formula	space group	case	method	remark	average volume per atom [Å3/atom]	lab value
ordered Ga0.4Al0.6	Immm, orthorhombic	-	SevenNet-0 (machine-learned potential)	doubtful: it relaxed to a cell whose proportions differ from the given one's by over 8%	17.3	-
GeSi2O6	C2, monoclinic	-0.5% biaxial strain in the (001) plane	DFT-PBEsol	-	13.0	-
WSiC2	P63mc	-	DFT-PBE	-	11.8	-
ordered Sn0.5Ge0.5N	I-42d, tetragonal	at 6 GPa	PET-OMat-S (machine-learned potential)	-	14.0	-
Ga2AlN3	P-3m1, trigonal	at 8 GPa	DFT-PBE	-	9.0	-
ordered AlP0.5As0.5	P3m1, trigonal	at 2 GPa	DFT-PBE	-	21.6	-
MoV3S8	C2/m	-	DFT (r2SCAN)	-	16.7	-
Ga3PAs2	P3m1	-0.75% biaxial strain in the (0001) plane	GFN1-xTB (tight binding)	-	23.2	-
TmMnP2	P4/nmm	-	DFT-PBE	-	16.1	-
SnCSi2O8	Immm, orthorhombic	-	DFT-PBE	-	9.3	-
Cd6SSe2Te3	Cm, monoclinic	-2.25% biaxial strain in the (001) plane	DFT-PBE	-	31.7	-
TmFe2In	Fm-3m, cubic	-	PET-OMat-S (machine-learned potential)	-	17.2	-
Ca2Au2Pb	P4/mbm, tetragonal	-1% uniaxial strain along [110]	MACE-MPA-0 (machine-learned potential)	-	25.6	unstrained Ca2Au2Pb (P4/mbm): volume = 24.72 Å³/atom (293 K, diffraction)
VO2 (vanadium(IV) oxide)	P42nm, tetragonal	-	DFT-PBE	not the ground state	10.1	VO2 (P21/c): volume = 9.84 Å³/atom (diffraction)
KBBF (KBe2BO3F2)	-	-	PET-MAD-S 1.6 (machine-learned potential)	-	11.7	volume = 11.78 Å³/atom (diffraction)
AlAg	R-3m, rhombohedral	-	EAM (force field)	doubtful: it relaxed to a cell whose proportions differ from the given one's by over 8%	16.6	-
VZrGe2	Cmmm, orthorhombic	at 5 GPa	DFT (r2SCAN)	-	16.0	-
RuCo2PtSi8	P4/mmm, tetragonal	-	DFT-PBEsol	-	13.8	-
Mo3Nb3Al2C4	P-3m1	-1% uniaxial strain along [11-20]	PET-MAD-S 1.6 (machine-learned potential)	-	12.9	-
Cd4SSeTe2	Pm, monoclinic	-	DFT (r2SCAN)	-	31.0	-
ScPd	Pm-3m	-	DFT (r2SCAN)	-	17.9	volume = 17.69 Å³/atom (diffraction)
Ba2AuInCl8	P4mm, tetragonal	at 1 GPa	PBE+D3(BJ)	-	27.6	-
ordered W0.5Mo0.5O3	P4/n, tetragonal	+1% uniaxial strain along [100]	DFT-PBEsol	-	13.6	-
Ga2PAs	P3m1	-	DFT (r2SCAN)	-	21.7	-